SnZr3CGe3 (P3m1) by PET-OMAD-S (machine-learned potential) → energy of formation 0.22 eV per atom
ZrTa2Ru6In3 (Cmmm) by r2SCAN+SOC → density of states within about 0.4 eV of the Fermi level 0.199 states/eV per atom, energy of mixing from TaRu2In and ZrRu2In in the P4/mmm structure -23.98 meV/atom
La2PdGe (Amm2) by DFT-PBEsol → lowest optical phonon at the zone centre (negative if imaginary) 74.35 cm⁻¹
platinum ditelluride (P-3m1), -2.4% isotropic strain within the (0001) plane by SevenNet-0 (machine-learned potential) (remark: without LO-TO splitting) → top optical phonon 126 cm⁻¹
NbGaF6 (P312), +0.8% isotropic strain within the (0001) plane by SevenNet-0 (machine-learned potential) (remark: doubtful: it relaxed to a cell whose proportions differ from the given one's by over 8%) → volume 19.2 Å³ per atom
Rb2MgCdF6 (Fm-3m) by DFT (LDA) (remark: doubtful) → hole mass (harmonic mean over directions) 5.109 m_e
Co7Au (Fm-3m) by MACE-MPA-0 (machine-learned potential) → energy of formation 0.14 eV per atom
hafnium trisulfide (P2_1/m) by r2SCAN+D3(BJ) → lowest optical phonon at the zone centre (negative if imaginary) 73.18 cm⁻¹
V8Rh (I4/mmm), under uniaxial strain of +2.4% in the [001] direction, other dimensions fixed by DFT-PBEsol → density of states within about 0.2 eV of the Fermi level 1.113 states/eV per atom, energy relative to the unstrained cell 6.881 meV/atom, uniaxial stress, positive in tension 7.221 GPa
AgAl3P2Se2 (P-4m2) by PET-OMAD-S (machine-learned potential) → energy of formation -0.56 eV per atom
wurtzite BP (P63mc), +1.6% uniaxial strain along [11-20] by DFT-PBEsol → computed band gap 0.73 eV [expt.: unstrained BP (F-43m): band gap = 2.1 eV]
RhPdZnAl (P4mm), at 3 GPa by optB88-vdW → density of states within about 0.2 eV of the Fermi level 0.309 states/eV per atom, mean Fermi velocity 5.913 10⁵ m/s
Ta2Si3C4Ge (I-4m2), -4.5% isotropic strain within the (110) plane by DFT-r2SCAN → strain normal to the (110) plane 5.717 %
NaLiAg2HfS4 (P-42m), +2% isotropic strain within the (001) plane by DFT-PBEsol → static permittivity 6.9
sodium cadmium phosphate (I-4), (100) in-plane biaxial strain of +3%, no out-of-plane cell relaxation by DFT-r2SCAN → lowest optical phonon at the zone centre (negative if imaginary) 111.0 cm⁻¹, mean electronic relative permittivity 2.417, long-wavelength refractive index (mean over directions) 1.555
ordered Ga0.6Al0.4P (I-4m2) by PBEsol+D3(BJ)+SOC → computed band gap 1.39 eV
ZrTaAlC (P-3m1) by WC → density of states within about 0.2 eV of the Fermi level 0.331 states/eV per atom, energy relative to the P63mc structure 38.00 meV/atom
MgScSi2 (P4/mmm) by HISS → bulk modulus 87 GPa
Cu2ZnGeTe3S (Cm), uniaxial strain ε = +2.4% along [010] by DFT-r2SCAN → lowest optical phonon at the zone centre (negative if imaginary) 59.98 cm⁻¹
Ru3Zn2Si (Cmmm), keeping the Ru3Al2Si lattice by DFT-r2SCAN → density of states within about 0.2 eV of the Fermi level 0.957 states/eV per atom
HfZrAg (P4/nmm) by BLYP → density of states within about 0.2 eV of the Fermi level 1.046 states/eV per atom
Y2AlC (R-3m) by DFT-r2SCAN → volume 21.9 Å³ per atom
RhAgCu4 (F-43m) by DFT-r2SCAN → density 10.05 g/cm³, mean distance to the nearest neighbour 2.519 Å, lattice constant a 6.749 Å, mean distance from the Ag site to its 16 nearest neighbours 2.830 Å
MnFe2Ni (R-3m) by DFT-PBEsol (remark: doubtful) → net moment 0.62 μB per atom
TaVCN (P6_3mc) by WC → computed band gap 0.00 eV
Ga2Al2As2PSb (P2) by DFT (LDA) → energy of mixing from Ga2Al2As3Sb and Ga2Al2P3Sb in the Cmm2 structure 2.671 meV/atom, hole mass (harmonic mean over directions) 0.155 m_e, shear modulus (Hill average) 42.22 GPa, Young's modulus (Hill average) 105.8 GPa, highest zone-centre vibration of the computed cell 395.7 cm⁻¹, Poisson's ratio (Hill average) 0.253
YZn3Ni2 (Cmmm) by DFT-HSE06 → elastic Debye temperature 335.8 K
CoPt2Ni (P2/m), +1.2% isotropic strain within the (001) plane by HSE12 → density of states within about 0.2 eV of the Fermi level 0.302 states/eV per atom, spin polarisation near the Fermi level -13.14 %, largest spin moment on one atom 2.313 μB, energy relative to the unstrained cell 5.306 meV/atom, mean in-plane stress, positive in tension 4.916 GPa
AuPS2 (Pm), +1% isotropic strain within the (100) plane by PET-MAD-S 1.6+D3(BJ) (machine-learned potential) → lowest optical phonon at the zone centre (negative if imaginary) 93.32 cm⁻¹
AuGaTe2 (I-42d), keeping the AuInTe2 lattice by DFT-HSE06 → computed band gap 0.00 eV
baddeleyite titania, -1.5% isotropic strain within the (001) plane by B3PW91 → computed smallest direct gap 4.189 eV [expt.: unstrained TiO2 (anatase, I41/amd): smallest direct gap = 3.5 eV]
NaAgF2 (P63/mmc) by DFT-PBEsol → volume 13.2 Å³ per atom